First-principles data

Compound, Symmetry, System, Method, Remark, Result, measured
Li2NbSe2, "P-4m2, no. 115", -, r2SCAN, -, enthalpy of formation -0.72 eV/atom, -
Zr2TiGeO8, "Cm, no. 8", -, r2SCAN, -, atomic volume 13.2 Å^3/atom, -
CoNiGe2, "Pmm2, no. 25", -, r2SCAN, -, net magnetization 0.15 Bohr magnetons per atom, -
TiSnSSe3, -, "atomically thin sheet, uniaxially strained by +2% along a shortest lattice vector, transverse dimensions unchanged", PBE, -, softest optical mode frequency at q = 0 (negative if unstable) 52.79 cm-1, -
Pb2Zn2SeSTe2, "P3m1, no. 156", -, PBEsol, -, harmonic average of the effective mass of holes over crystal directions 0.487 m_0, -
PdCd2Zn, Pmm2, -, MACE-MPA-0 (machine-learned potential), -, bulk elastic modulus 72 GPa, -
TiNbNi4Al2, "P4/mmm, no. 123", -, PET-OMat-S (machine-learned potential), -, softest optical mode frequency at q = 0 (negative if unstable) 63.52 cm-1, -
Al3B3N4As2, P3m1, at 4.5 GPa, r2SCAN+D3(BJ), -, atomic volume 11.8 Å^3/atom, -
Cd2HgS2Se, "P3m1, no. 156", -, SevenNet-l3i5 (machine-learned potential), -, enthalpy of formation -0.47 eV/atom, -
ordered Sn1.5Ge1.5N4, "Pm, no. 6", "ε_biax = +2.25% in the (100) plane, all other strains zero", PBE, -, elastic strain energy 12.07 meV per atom; mean in-plane normal stress in the tension-positive convention 6.286 GPa, -
ordered WSe0.5Te1.5, "P-6m2, no. 187", "P3m1 ordered phase, 15% dissimilar pairs", r2SCAN+rVV10, -, atomic volume 24.3 Å^3/atom, -
ordered AlP0.5As0.5, "Cm, no. 8", -, PET-OMat-S (machine-learned potential), -, enthalpy of formation -0.55 eV/atom, -
KZnSb, "P63mc, no. 186", -, PBEsol, -, mass density 3.640 g/cm3; average nearest-neighbor distance 2.889 angstrom; a-axis lattice constant 4.513 angstrom; length of lattice vector c 11.70 angstrom; average distance from the Zn site to its 3 nearest neighbors 2.610 angstrom, -
InGaO3, "R-3, no. 148", sheared by +2.25% between the [1-100] and [11-20] axes, PBE, -, average nearest-neighbor distance 2.006 angstrom; shortest Ga nearest-neighbour distance 1.969 angstrom; distance from Ga to its farthest first-shell neighbor 2.106 angstrom, -
BiSi2NbO8, "I-4m2, no. 119", [001] axis strained uniaxially by +1.5%, PBE, -, average electron effective mass 1.44 m_0, -
MoSeO6, "Pmn21, no. 31", at the lattice parameters of MoTeO6, PBE, doubtful, average DOS within approximately ±0.4 eV of the Fermi level 0.346 states/eV per atom, -
GeO2, "I41/amd, no. 141", -, rigid-ion Morse (force field), -, atomic volume 10.2 Å^3/atom, GeO2 (P42/mnm): volume 9.26 Å³/atom (diffraction)
RbMoRuAs2, "I-4m2, no. 119", [110] axis strained uniaxially by +0.8%, PBE, -, atomic volume 23.5 Å^3/atom, -
ordered Mg0.2Zn0.8O, "R3m, no. 160", "ε_biax = +4.5% in the (0001) plane, all other strains zero", PBE, -, computed E_gap 0.79 eV, "Mg0.2Zn0.8O (alloy, wurtzite, P63mc): optical gap 3.75 eV (film, 300 K, nominal composition, Mg fraction 0.1725 by EDX, Tauc plot of absorption)"
Pb3SeO6, "P21/m, no. 11", at the lattice parameters of Pb3SO6, rev-vdW-DF2, doubtful, average distance from the Se site to its 4 nearest neighbors 1.680 angstrom, -
β-Cr2N, -, -, PBEsol, -, atomic volume 9.3 Å^3/atom, volume 9.97 Å³/atom (diffraction)
NaYAsBr, "P4/mmm, no. 123", -, PBEsol, -, softest optical mode frequency at q = 0 (negative if unstable) 61.50 cm-1, -
3R-WS2, -, [11-20] axis strained uniaxially by +1.6%, GFN1-xTB (tight binding), -, elastic strain energy 2.539 meV per atom; stress along the uniaxial loading direction (positive for tension) 2.935 GPa, -
Ga3SbBi2, "P3m1, no. 156", -, PET-OMAD-S (machine-learned potential), -, softest optical mode frequency at q = 0 (negative if unstable) 24.33 cm-1, -
HfVSSe3, -, atomically thin sheet, r2SCAN, -, computed E_gap 0.00 eV, -
Ca2FeMoO6, P21/c, "+3% biaxial strain in the (010) plane, other dimensions held", PBEsol, doubtful, elastic strain energy 23.59 meV per atom; mean in-plane normal stress in the tension-positive convention 11.40 GPa, -
LaIr3Ge2, "P6/mmm, no. 191", -, PBE, -, average DOS within approximately ±0.2 eV of the Fermi level 0.340 states/eV per atom, -
ThB6, "Pm-3m, no. 221", +0.8% (001) biaxial strain, r2SCAN+SOC, -, average DOS within approximately ±0.2 eV of the Fermi level 0.212 states/eV per atom; elastic strain energy 2.181 meV per atom; mean in-plane normal stress in the tension-positive convention 4.333 GPa, -
Ta3Co2NiSi3, P3m1, -, LDA, -, average DOS within approximately ±0.2 eV of the Fermi level 0.418 states/eV per atom, -
Sc5InN6, "C2/m, no. 12", -, PET-OMAD-S (machine-learned potential), -, enthalpy of formation -1.70 eV/atom, -
Zr2Tl3Al3, "P-4m2, no. 115", -, PET-OMAD-S (machine-learned potential), -, enthalpy of formation -0.13 eV/atom, -
Pb4CCl4, "I4/mmm, no. 139", -, PBEsol, -, enthalpy of formation -0.24 eV/atom, -